First-principles data

We ran SevenNet-0 (machine-learned potential) on Ag3Zn3InSn (Pm, monoclinic) and found that its incompressibility is 60 GPa.

We ran GGA-PBE on BaSrZrNbO6 (P4mm, tetragonal) ((100) plane strained biaxially by -1.2%) and found that its c is 8.213 angstrom, its ρ is 5.963 g/cm³, its ⟨dNN⟩ is 2.209 angstrom, its distance from strontium to the closest atom in its first coordination shell is 2.851 angstrom, its longest Sr–X distance (X = first-shell neighbor) is 2.927 angstrom and its εzz (z normal to the (100) plane) is 0.723 %.

We ran GGA-PBE on Cs4InNbBr12 (R-3m, rhombohedral) ([11-20] axis strained uniaxially by +0.8%) and found that its c is 39.17 angstrom, its ρ is 3.878 g/cm³, its ⟨dNN⟩ is 2.865 angstrom, its distance from bromine to the closest atom in its first coordination shell is 2.545 angstrom, its longest Br–X distance (X = first-shell neighbor) is 2.735 angstrom and its average lateral strain is -0.236 %.

We ran DFT-LDA on MnCoNiGe (F-43m, cubic) and found that its net magnetic moment μ is 1.09 μB per atom. Experimentally, MnCoNiGe (alloy, Fm-3m) has a saturation moment per atom of 1.025 μB (5 K, magnetisation isotherm to 50 kOe).

We ran rVV10 on PtMo3Te8 (Pmm2, orthorhombic) and found that its volume per atom is 26.9 Å3/atom.

We ran GFN1-xTB (tight binding) on SnGe6Pb (Pm) (+2% biaxial strain in the (100) plane) and found that its volume per atom is 27.8 Å3/atom.

We ran PBE0+D4 on Mg3Zn2O5 (R-3m) (-3% uniaxial strain along [1-100]) and found that its calculated Eg is 4.96 eV.

When B1 barium sulfide is calculated with r²SCAN, the Voigt-Reuss-Hill Poisson ratio ν_VRH is 0.252, the polycrystalline longitudinal sound velocity is 4.354 km/s, the transverse elastic wave velocity in the polycrystal is 2.507 km/s and the Debye temperature from elastic constants is 256.9 K.

We ran PBE+D3(BJ) on a nanosheet of CuAlI4 (in-plane εxx = εyy = +0.5%) and found that its average electron effective mass is 0.61 m₀.

We ran r2SCAN+D3(BJ) on Al2AsSb (P3m1, trigonal) and found that its harmonic mean of the directional hole effective masses is 0.266 m₀.

We ran PBE+U on Li2FeV3O10 (Pm, monoclinic) and found that its ΔEf is -2.19 eV atom⁻¹.

When BP (Fm-3m) is calculated with GFN1-xTB (tight binding), the DOS near EF (about ±0.2 eV) is 0.387 states/eV per atom, the average vF is 10.99 10⁵ m/s and the energy difference ΔE with respect to the zincblende phase is 958.1 meV per atom.